DFT results

crystal  space group  functional  remark  result  experiment
TaW  Cmmm  r2SCAN+rVV10  -  energy of formation -0.06 eV per atom  -
β-Cd(OH)₂  -  r2SCAN+D4  without LO-TO splitting  top optical phonon 3773 cm⁻¹  highest zone-centre phonon = 3607 cm⁻¹ (powder, infrared absorption)